PBE predicts that LuRhIn (space group Pnma) has a volume of 20.8 Å3/atom. As measured, it has a volume of 20.16 Å³/atom (diffraction). optB86b-vdW predicts that NaMgSb (space group R-3m) has a volume of 28.4 Å3/atom. In the lab, NaMgSb (P4/nmm) shows a volume of 27.57 Å³/atom (diffraction). r2SCAN predicts that Nb3 Zr1 (space group Pm3̄n, #223) has a volume of 19.5 Å3/atom. r2SCAN gives Dy1 H1 O1 (space group Pnma, #62) a volume of 12.4 Å3/atom. r2SCAN predicts that B3 Li1 N6 Sr4 (space group Im3̄m, #229) has a volume of 14.7 Å3/atom. When it is measured, the volume is 14.80 Å³/atom (diffraction). r2SCAN predicts that Cl3 Li1 V1 (space group R3c, #161) has a volume of 19.5 Å3/atom. r2SCAN gives β-Li₃PO₄ (space group Pmn2₁, #31) a volume of 9.6 Å3/atom. In the lab, Li3PO4 (Pmn21) shows a volume of 9.72 Å³/atom (diffraction). HSE06 predicts that N2 O1 Ti2 (space group C2/c, #15) has a volume of 10.2 Å3/atom. r2SCAN gives Ba2 Cd15 Zn2 (space group R3̄m, #166) a volume of 23.7 Å3/atom. r2SCAN gives As1 Hf1 Pd1 (space group Pnma, #62) a volume of 16.8 Å3/atom. r2SCAN+rVV10 predicts that KNaPrTaO5 (space group P4/nmm) has a volume of 15.1 Å3/atom. r2SCAN gives Ca1 Sr1 Zn2 (space group Pmmn, #59) a volume of 28.8 Å3/atom. r2SCAN+rVV10 gives Cl3 Cs1 Hg1 (space group I4/mcm, #140) a volume of 30.1 Å3/atom. In the lab, Cl3 Cs1 Hg1 (P21/c) shows a volume of 31.11 Å³/atom (diffraction). PBE gives Ga1 Sn1 Ti6 (space group P6̄m2, #187) a volume of 17.3 Å3/atom. r2SCAN predicts that LaScTeSe2 (space group Pnma) has a volume of 28.4 Å3/atom. r2SCAN gives Cl4 Te1 V3 (space group Cm, #8) a volume of 23.3 Å3/atom. r2SCAN predicts that CoRh2Ir2 (space group P4/nmm) has a volume of 13.4 Å3/atom. r2SCAN+rVV10 predicts that B1 P1 S6 Sc2 (space group R3, #146) has a volume of 20.0 Å3/atom. r2SCAN gives H1 Lu1 O1 (space group F4̄3m, #216) a volume of 11.4 Å3/atom. PBE predicts that Bi2 Br9 Tl3 (space group P3̄m1, #164) has a volume of 40.0 Å3/atom. r2SCAN predicts that C1 N3 Ta4 (space group Pm3̄m, #221) has a volume of 10.7 Å3/atom. vdW-DF-cx gives PbCl2-type CaCl₂ a volume of 22.4 Å3/atom. Experiment gives CaCl2 (Pnnm) a volume of 28.09 Å³/atom (diffraction). r2SCAN gives InVO4 (space group Cmcm) a volume of 13.6 Å3/atom. Experimentally, it has a volume of 13.53 Å³/atom (diffraction). PBE gives NdPtIn (space group Pnma) a volume of 23.5 Å3/atom.